Task: estimate the DFT (LDA) result for half-Heusler PtHfGe [F-43m] (uniaxially strained by +3.6% along [001], zero transverse strain) (remark: without LO-TO splitting).
Answer: top optical phonon 177 cm⁻¹

Q: What does DFT-r2SCAN give for GaAl2B2As5 [R3m] (on the lattice of InAl2B2As5) (remark: without LO-TO splitting)?
A: The top optical phonon is 606 cm⁻¹.

Q: What does DFT-PBEsol give for CsRbI2O6 [Pm] (remark: without LO-TO splitting)?
A: The top optical phonon is 765 cm⁻¹.

Q: What does MACE-MPA-0 (machine-learned potential) give for VNbTa4N6 [P-6] (remark: without LO-TO splitting)?
A: The top optical phonon is 522 cm⁻¹.

Q: What does rVV10 give for Sb3InSe2S2Te2 [Cm] (remark: without LO-TO splitting)?
A: The top optical phonon is 234 cm⁻¹.

Q: What does DFT-PBEsol give for Pb3SrS4 [R-3m] (+0.5% [1-100] uniaxial strain) (remark: without LO-TO splitting)?
A: The top optical phonon is 244 cm⁻¹.

Q: What does DFT-PBEsol give for ZrHgCu2Se2Te2 [Fmm2] (-1% equibiaxial strain in (100)) (remark: without LO-TO splitting)?
A: The top optical phonon is 263 cm⁻¹.

Q: What does DFT-r2SCAN give for AuRb3Cl2 [I4/mmm] (remark: without LO-TO splitting)?
A: The top optical phonon is 127 cm⁻¹.

Task: estimate the DFT-r2SCAN result for InCoRuSc [F-43m] (remark: without LO-TO splitting).
Answer: top optical phonon 231 cm⁻¹

Q: What does rVV10 give for GeBi2Te4 [R-3m] (+1.5% [1-100] uniaxial strain) (remark: without LO-TO splitting)?
A: The top optical phonon is 138 cm⁻¹.
Measurements on unstrained GeBi2Te4 (R-3m) find a highest zone-centre phonon of 152 cm⁻¹ (single crystal, 300 K, Raman scattering).

Task: estimate the r²SCAN+D3(BJ)-ATM result for LiLa2CuO2Se2 [P-4m2] (remark: without LO-TO splitting).
Answer: top optical phonon 462 cm⁻¹

Task: estimate the PBEsol+SOC result for GaPtHf [P-6m2] (remark: without LO-TO splitting).
Answer: top optical phonon 233 cm⁻¹

Q: What does MACE-MPA-0+D3(BJ) (machine-learned potential) give for TaS2IBr [P-1] (remark: without LO-TO splitting)?
A: The top optical phonon is 541 cm⁻¹.

Q: What does DFT-PBEsol give for Co5W [P-62m] (remark: without LO-TO splitting)?
A: The top optical phonon is 296 cm⁻¹.

Q: What does DFT-HSE06 give for HgLaAsO [P4/nmm] (remark: without LO-TO splitting)?
A: The top optical phonon is 388 cm⁻¹.

Task: estimate the DFT-PBEsol result for Si6GeCSn4 [C2] (remark: without LO-TO splitting).
Answer: top optical phonon 582 cm⁻¹

Q: What does HSE06+D3 give for monoclinic nitrogen dioxide (remark: without LO-TO splitting)?
A: The top optical phonon is 1931 cm⁻¹.
When NO2 (Im-3) is measured, the highest zone-centre phonon is 1724 cm⁻¹ (Raman).

Task: estimate the DFT-PBEsol result for GaPtCa2O6 [R-3] (remark: without LO-TO splitting).
Answer: top optical phonon 721 cm⁻¹

Q: What does SevenNet-0 (machine-learned potential) give for trichromium silicide [Fm-3m] (remark: without LO-TO splitting)?
A: The top optical phonon is 319 cm⁻¹.

Task: estimate the DFT-r2SCAN result for CaAg4P2 [Cmmm] (+1.6% biaxial strain in the (001) plane, other dimensions held) (remark: without LO-TO splitting).
Answer: top optical phonon 369 cm⁻¹

Task: estimate the DFT-PBEsol result for In2RhIr [P4/mmm] (remark: without LO-TO splitting).
Answer: top optical phonon 204 cm⁻¹

Q: What does r²SCAN+D3(BJ) give for VCdBr4 [C2/m] (remark: without LO-TO splitting)?
A: The top optical phonon is 233 cm⁻¹.

Task: estimate the DFT-HSE06 result for hcp Fe [P63/mmc] (-1.5% biaxial strain in the (11-20) plane) (remark: without LO-TO splitting).
Answer: top optical phonon 371 cm⁻¹

Task: estimate the DFT-r2SCAN result for Ga3In3Al2N8 [P3m1] (remark: without LO-TO splitting).
Answer: top optical phonon 815 cm⁻¹

Q: What does HSEsol give for Cu2Pt3 [R-3m] (remark: without LO-TO splitting)?
A: The top optical phonon is 241 cm⁻¹.

Task: estimate the HSE06+D3(BJ) result for 2H-vanadium ditelluride (remark: without LO-TO splitting).
Answer: top optical phonon 334 cm⁻¹

Q: What does DFT-PBEsol give for otavite (cadmium carbonate) [R-3c] (remark: without LO-TO splitting)?
A: The top optical phonon is 1390 cm⁻¹.
When it is measured, the highest zone-centre phonon is 1393 cm⁻¹ (powder, Raman at ambient conditions).

Q: What does PET-MAD-S 1.6 (machine-learned potential) give for CuSnBi [P63mc] (remark: without LO-TO splitting)?
A: The top optical phonon is 170 cm⁻¹.

Q: What does PET-MAD-S 1.6+D3(BJ) (machine-learned potential) give for YClBr2 [C2/m] (+2.25% equibiaxial strain in (001)) (remark: without LO-TO splitting)?
A: The top optical phonon is 259 cm⁻¹.

Task: estimate the MACE-MPA-0 (machine-learned potential) result for SnCaAs2O8 [C2/m] (keeping the CaSnP2O8 lattice) (remark: without LO-TO splitting).
Answer: top optical phonon 920 cm⁻¹

Q: What does DFT-HSE06 give for PdHf [Cmcm] (remark: without LO-TO splitting)?
A: The top optical phonon is 176 cm⁻¹.

Task: estimate the DFT-HSE06 result for GaCuHf [P-6m2] (remark: without LO-TO splitting).
Answer: top optical phonon 249 cm⁻¹